When α-Ga2O3 (space group R-3c) is calculated with HSE06+D3(BJ), the calculated minimum direct energy gap is 4.344 eV. In experiments on Ga2O3 (R-3c), the smallest direct gap is 5.3 eV (α (corundum)).
When SrTiO3 (space group No. 38) (P = 6 GPa) is calculated with DFT-PBEsol, the calculated minimum direct energy gap is 2.199 eV. Measurements on SrTiO3 (Pm-3m) at ambient pressure find a smallest direct gap of 3.85 eV (spectroscopic ellipsometry at room temperature).
When MgCd2ZnTe4 (space group No. 8) ([100], [010] shear strain component = +1.5%) is calculated with DFT-PBEsol, the calculated minimum direct energy gap is 1.066 eV.
When WMoS3Se (space group No. 156) (+0.5% equibiaxial strain in (0001)) is calculated with DFT-r2SCAN, the calculated minimum direct energy gap is 1.674 eV.
When a two-dimensional structure of MoSe2 is calculated with GLLB-SC, the calculated minimum direct energy gap is 1.998 eV.
We ran HSE06@PBE on BePdF6 (space group No. 148) (-3.6% equibiaxial strain in (0001)) and found that its calculated minimum direct energy gap is 3.744 eV.
When K2TaNbO6 (space group No. 123) is calculated with PBE0@PBE, the calculated minimum direct energy gap is 4.277 eV.
We ran DFT-PBEsol on a two-dimensional structure of GaS and found that its calculated minimum direct energy gap is 2.232 eV.
We ran GW (G0W0@PBE) on low quartz (SiO2) (P = 3 GPa) and found that its calculated minimum direct energy gap is 9.467 eV. Measurements on SiO2 (P42/mnm) at ambient pressure find an optical gap of 8.75 eV (single crystal, 290 K, optical absorption threshold).
We ran RPBE on PbGeO2 (space group No. 8) and found that its calculated minimum direct energy gap is 1.501 eV.
We ran PBEsol+D3 on MgCd2Zn3O6 (space group C222) (-1% biaxial strain in the (010) plane) and found that its calculated minimum direct energy gap is 0.552 eV.
We ran GW (G0W0@PBE) on InAlN2 (space group No. 156) and found that its calculated minimum direct energy gap is 1.788 eV. As measured, Al0.5In0.5N (alloy, wurtzite, P63mc) has an optical gap of 2.56 eV (film, sputtered on sapphire, degenerate n-type 10^20-10^21 cm-3, Burstein-Moss shifted).
When δ-HAlO2 (space group No. 31) is calculated with HSE06@PBE, the calculated minimum direct energy gap is 7.524 eV.
We ran HSE06@PBE on a sheet of MgI2 and found that its calculated minimum direct energy gap is 5.023 eV.
We ran B3LYP on GaZnInO4 (space group No. 160) and found that its calculated minimum direct energy gap is 3.292 eV. Measurements on GaZnInO4 (R-3m) find a band gap of 3.5 eV (single crystal).
When Sr2HgB2O6 (space group No. 166) is calculated with HSE06@PBE, the calculated minimum direct energy gap is 3.179 eV.
When TiO2-II (space group Pbcn) is calculated with SCAN, the calculated minimum direct energy gap is 3.031 eV. In the lab, TiO2 (anatase, I41/amd) shows a smallest direct gap of 3.5 eV.
We ran PBE0@PBE on Mg3CdF8 (space group No. 65) (+4.5% strain along the [100] axis, no transverse cell relaxation) and found that its calculated minimum direct energy gap is 8.000 eV.
When CsPbCl2Br perovskite (space group No. 123) (-1% [100] uniaxial strain) is calculated with GW (G0W0@PBE), the calculated minimum direct energy gap is 2.640 eV. In the lab, unstrained CsPbCl2Br (alloy, Pnma) shows a band gap of 2.88 eV.
When GaInAl2N4 (space group No. 123) is calculated with HSE06@PBE, the calculated minimum direct energy gap is 3.524 eV.
We ran HSE06@PBE on WSe2 (space group No. 194) (using the WS2 cell parameters) and found that its calculated minimum direct energy gap is 1.865 eV. As measured, WSe2 (P63/mmc) has a smallest direct gap of 1.69 eV (as the energy of the A exciton, extrapolated to 0 K, by reflectance contrast spectroscopy, on a flake 20 nm thick).
When MgSn2Zn5Te8 (space group No. 156) is calculated with HSE06@PBE, the calculated minimum direct energy gap is 1.563 eV.
When Pb2ZnF6 (space group No. 139) (P = 7.5 GPa) is calculated with optB88-vdW, the calculated minimum direct energy gap is 4.667 eV.
When fluorite MgF2 (-2% [110] uniaxial strain) is calculated with PBE0@PBE, the calculated minimum direct energy gap is 9.760 eV. When unstrained MgF2 (P42/mnm) is measured, the band gap is 12.4 eV (reflectance).